Crystal & Space group & System & observed & Method & Result \\
\hline
TiSnS$_{4}$ & P3m1, trigonal & pressure: 1.5 GPa & - & PBE+D3(BJ) & lattice constant a 3.508 Å; lattice parameter c 11.16 Å; calculated density 4.115 g/cm3; average nearest-neighbor distance 2.487 Å; shortest Ti nearest-neighbour distance 2.437 Å; distance from Ti to its farthest first-shell neighbor 2.443 Å \\
GdRh$_{3}$Si$_{7}$ & R$\bar{3}$c, rhombohedral & - & - & PBE+U & lattice constant a 7.645 Å; lattice parameter c 20.04 Å \\
epsilon-tantalum mononitride & P$\bar{6}$2m, hexagonal & - & a = 5.196, c = 2.911 Å (powder, diffraction), density = 13800 kg/m³ (ε, hexagonal) & DFT-PBEsol & lattice constant a 5.185 Å; lattice parameter c 2.897 Å; calculated density 14.40 g/cm3; average nearest-neighbor distance 2.078 Å; shortest N nearest-neighbour distance 2.039 Å; distance from N to its farthest first-shell neighbor 2.155 Å \\
La$_{3}$Ti$_{2}$N$_{3}$O$_{4}$ & I$\bar{4}$m2, tetragonal & -1% uniaxial strain parallel to [110] & - & DFT-PBE & lattice constant a 3.930 Å; lattice parameter c 20.86 Å; calculated density 6.373 g/cm3; average nearest-neighbor distance 2.155 Å; shortest Ti nearest-neighbour distance 1.932 Å; distance from Ti to its farthest first-shell neighbor 1.983 Å \\
CrMoN$_{2}$ & Cm, monoclinic & - & - & DFT-PBEsol & lattice constant a 3.879 Å; b 3.878 Å; lattice parameter c 5.806 Å; calculated density 7.089 g/cm3; average nearest-neighbor distance 1.998 Å; lattice parameter β (conventional cell) 109.3 degrees \\
KAgBr$_{2}$ & P$\bar{3}$m1, trigonal & +1.5% (0001) biaxial strain & - & DFT-PBEsol & lattice constant a 4.299 Å; lattice parameter c 7.146 Å; calculated density 4.454 g/cm3; average nearest-neighbor distance 2.978 Å; shortest K nearest-neighbour distance 3.248 Å; distance from K to its farthest first-shell neighbor 3.573 Å \\
Ni3Al5 & P4/mmm & +1% biaxial strain in the (001) plane & - & DFT-PBEsol & lattice constant a 3.877 Å; lattice parameter c 6.803 Å; calculated density 5.051 g/cm3; average nearest-neighbor distance 2.531 Å; shortest Al nearest-neighbour distance 2.480 Å; distance from Al to its farthest first-shell neighbor 2.741 Å \\
bismuth oxyselenide & I4/mmm, tetragonal & - & a = 3.88, c = 12.16 Å (tetragonal layered) & DFT-PBE & lattice constant a 3.927 Å; lattice parameter c 12.41 Å; calculated density 9.183 g/cm3; average nearest-neighbor distance 2.538 Å \\